Calculated properties

* CoMn3B2 (space group Fmm2): PBE density of states within about 0.2 eV of the Fermi level 1.132 states/eV per atom, spin polarisation near the Fermi level 49.94 %, largest spin moment on one atom 1.247 μB
* TaSn2S4Se2 (space group P3m1), fixed VSn2S4Se2 cell: optB86b-vdW density of states within about 0.2 eV of the Fermi level 0.254 states/eV per atom
* Lu2Pd2Cd (space group P4/mbm): PBEsol (remark: doubtful) density of states within about 0.2 eV of the Fermi level 0.752 states/eV per atom
* TaMoS4 (space group Pm), +2.4% biaxial strain in the (001) plane: PBE+D3(BJ) density of states within about 0.2 eV of the Fermi level 0.426 states/eV per atom, energy relative to the unstrained cell 15.51 meV/atom, mean in-plane stress, positive in tension 5.837 GPa
* YTiO3 (space group R3c): LDA density of states within about 0.2 eV of the Fermi level 0.428 states/eV per atom, spin polarisation near the Fermi level 41.53 %, largest spin moment on one atom 0.543 μB; vs experimental value: YTiO3 (Pnma): ordered moment 0.77 μB (powder, for Ti, low temperature, neutron diffraction)
* HfNbO4 (space group P-4m2), -4.5% uniaxial strain along [100]: WC density of states within about 0.2 eV of the Fermi level 0.677 states/eV per atom
* LiLaPbP2 (space group Pmmm), +1.5% uniaxial strain along [100]: PBE density of states within about 0.2 eV of the Fermi level 0.301 states/eV per atom, energy relative to the unstrained cell 1.472 meV/atom, uniaxial stress, positive in tension 1.391 GPa
* NiAs-type molybdenum mononitride (space group P63/mmc), +1.5% isotropic strain within the (0001) plane: PBE+rVV10L density of states within about 0.2 eV of the Fermi level 0.488 states/eV per atom, mean Fermi velocity 6.731 10⁵ m/s, energy relative to the unstrained cell 8.760 meV/atom, mean in-plane stress, positive in tension 9.390 GPa
* Al2TeS (space group Fmmm): rev-vdW-DF2 density of states within about 0.2 eV of the Fermi level 0.107 states/eV per atom
* Hf2W2C3 (space group R-3m), [0001] axis strained uniaxially by +0.5%: r2SCAN density of states within about 0.2 eV of the Fermi level 0.494 states/eV per atom
* Mg7Sn (space group P-6m2), fixed Mg7Al cell: PBEsol density of states within about 0.2 eV of the Fermi level 0.449 states/eV per atom
* NbWS4 (space group P-6m2): r2SCAN+rVV10 density of states within about 0.2 eV of the Fermi level 0.406 states/eV per atom
* PdNi3GeSi3 (space group Pm), +2% isotropic strain within the (100) plane: PBEsol density of states within about 0.2 eV of the Fermi level 0.301 states/eV per atom, energy relative to the unstrained cell 8.343 meV/atom, mean in-plane stress, positive in tension 4.861 GPa
* Fe6Ga2C (space group P4/mmm), -2.4% isotropic strain within the (100) plane: PBEsol density of states within about 0.2 eV of the Fermi level 0.789 states/eV per atom, spin polarisation near the Fermi level -54.71 %, largest spin moment on one atom 2.168 μB, mean in-plane stress, positive in tension -10.76 GPa
* B2 YRh (space group Pm-3m): r2SCAN (remark: doubtful) density of states within about 0.2 eV of the Fermi level 0.494 states/eV per atom, mean Fermi velocity 5.260 10⁵ m/s
* NbCu (space group R-3m): rSCAN density of states within about 0.2 eV of the Fermi level 0.835 states/eV per atom, mean Fermi velocity 5.616 10⁵ m/s
* Zn3CTe (space group Pmmm), at p = 4 GPa: LDA density of states within about 0.2 eV of the Fermi level 0.205 states/eV per atom
* boron nitride (space group P-6m2): non-SCC DFTB (tight binding) density of states within about 0.2 eV of the Fermi level 0.304 states/eV per atom, mean Fermi velocity 4.008 10⁵ m/s, energy relative to the wurtzite structure 2426 meV/atom
* NaTiNBr (space group R3m), +1% isotropic strain within the (11-20) plane: PBE density of states within about 0.2 eV of the Fermi level 0.328 states/eV per atom, mean Fermi velocity 1.831 10⁵ m/s, spin polarisation near the Fermi level 55.49 %, largest spin moment on one atom 1.027 μB
* C1b MnPtSn: PBE density of states within about 0.2 eV of the Fermi level 0.609 states/eV per atom, mean Fermi velocity 5.177 10⁵ m/s, spin polarisation near the Fermi level -19.93 %, largest spin moment on one atom 3.638 μB; vs experimental value: ordered moment 3.52 μB (cubic half-Heusler, for Mn, 2 K, powder neutron diffraction)
* ordered Sn0.1Si0.4Ge0.5 (space group R3m), -1% isotropic strain within the (10-10) plane: AM05 density of states within about 0.2 eV of the Fermi level 0.049 states/eV per atom
* Au2AgIn2 (space group P3m1), at 2 GPa: PBE+D3(BJ) (remark: doubtful) density of states within about 0.2 eV of the Fermi level 0.340 states/eV per atom
* ordered ZrSi0.75Ge0.25 (space group P2/m), fixed Ti4Si3Ge cell: PW91 density of states within about 0.2 eV of the Fermi level 0.353 states/eV per atom
* Sn3SiGe2 (space group Imm2), +1% biaxial strain in the (001) plane: PBE (remark: doubtful) density of states within about 0.2 eV of the Fermi level 0.110 states/eV per atom
* Co3Cu3Sn2 (space group Pmm2), -1.5% uniaxial strain along [010]: PBEsol density of states within about 0.2 eV of the Fermi level 0.921 states/eV per atom, spin polarisation near the Fermi level -42.85 %, largest spin moment on one atom 0.933 μB, energy relative to the unstrained cell 1.585 meV/atom, uniaxial stress, positive in tension -2.413 GPa
* LiPtF6 (space group R-3), [0001] axis strained uniaxially by +1%: revTPSS density of states within about 0.2 eV of the Fermi level 0.994 states/eV per atom
* NiZnPCl, freestanding sheet: PBE density of states within about 0.2 eV of the Fermi level 0.653 states/eV per atom, spin polarisation near the Fermi level -71.18 %, largest spin moment on one atom 1.100 μB
* CoCu (space group R-3m), [11-20] axis strained uniaxially by -0.75%: LDA density of states within about 0.2 eV of the Fermi level 1.061 states/eV per atom, mean Fermi velocity 3.256 10⁵ m/s, spin polarisation near the Fermi level -65.46 %, largest spin moment on one atom 1.550 μB
* RhAuCu2Zn4 (space group Pmmm): WC density of states within about 0.2 eV of the Fermi level 0.336 states/eV per atom
* β1-NiZn: PBEsol density of states within about 0.2 eV of the Fermi level 0.296 states/eV per atom, mean Fermi velocity 7.809 10⁵ m/s, shear modulus (Hill average) 72.35 GPa, Young's modulus (Hill average) 190.3 GPa, elastic constant C11 262.6 GPa, elastic constant C12 98.16 GPa
* VNbC2 (space group R-3m), fixed TaNbC2 cell: r2SCAN density of states within about 0.2 eV of the Fermi level 0.469 states/eV per atom, mean Fermi velocity 4.519 10⁵ m/s
* Ag2AuCl3 (space group P-3m1): PBE (remark: doubtful) density of states within about 0.2 eV of the Fermi level 0.029 states/eV per atom